Crystal, Symmetry, Case, Theory, Remark, Result, expt.
Cd2STe, P4/mmm, -, PET-OMAD-S (machine-learned potential), -, mean atomic volume 24 Å3/atom, -
quartz (SiO2), P3221, -, BKS (force field), without LO-TO splitting, ω_max(Γ) 1228 1/cm, "highest zone-centre phonon = 1157 cm⁻¹ (1.5 K, infrared reflectivity fit)"
Au3Cu5Sb8, P-3m1, +1% (0001) biaxial strain, MACE-MPA-0 (machine-learned potential), -, energy relative to the unstrained structure 1.541 meV per atom; average in-plane stress (tensile positive) 1.145 GPa, -
NaFeO2, C2/m, +1.5% (001) biaxial strain, PET-OMat-S (machine-learned potential), -, mean atomic volume 11 Å3/atom, unstrained NaFeO2 (Pna21): volume = 13.60 Å³/atom (diffraction)
BaSrO2, R-3m, -4.5% biaxial strain in the (0001) plane, WC, -, mean atomic volume 18 Å3/atom, -
rock-salt NaCl, Fm-3m, -, MACE-MPA-0 (machine-learned potential), -, formation energy per atom -1.9 eV per atom, "formation enthalpy = -411 kJ/mol (298 K, bomb calorimetry)"
TaMoS4, C2/m, uniaxial strain ∥ [010]: +3%, PBE+D3(BJ), -, energy relative to the unstrained structure 8.847 meV per atom; longitudinal stress in uniaxial tension (+) or compression (−) 5.279 GPa, -
Ga2Al2SnO8, C2/m, -1% (001) biaxial strain, GGA-PBEsol, -, unit cell dimension a 11.76 Å; unit-cell edge length b 3.009 Å; c-axis length 9.553 Å; mass per unit volume 5.173 g/cm^3; average nearest-neighbour interatomic distance 1.865 Å; min. Al–1NN distance 1.853 Å, -
GeSiN2O, Cm, +2% uniaxial strain along [010], HSE06@PBE, -, computed E_gap 4.8 eV, -
EuTe, Fm-3m, "+2% strain along [111], no Poisson relaxation", GGA-PBE, -, total magnetic moment per atom 3.5 μ_B/atom, -
InGaPAs, Pm, -, GGA-PBE, doubtful: the gap is so narrow that the bands may be crossed or inverted, computed minimum direct energy gap 0.123 eV, -
In2Al5P7, I-4m2, -, GFN1-xTB (tight binding), -, B_0 70 GPa, -
Ca2ZrVO6, P-1, -, PBE+U, -, unit cell dimension a 5.536 Å; unit-cell edge length b 5.572 Å; c-axis length 9.668 Å, -
ordered Sn0.5Si0.125Ge0.375, P3m1, +1.5% (0001) biaxial strain, GGA-PBEsol, -, D(E) averaged from about 0.2 eV below to about 0.2 eV above E_F 0.107 states/eV per atom; energy relative to the unstrained structure 3.801 meV per atom; average in-plane stress (tensile positive) 1.565 GPa, -
HfTiSe2Te2, -, "sheet, +1% biaxial strain in its plane", r²SCAN, -, computed E_gap 0.0 eV, -
NiVBiO6, Cc, -, GGA-PBE, doubtful: it includes the strain energy of another functional's geometry, formation energy per atom -1.3 eV per atom, -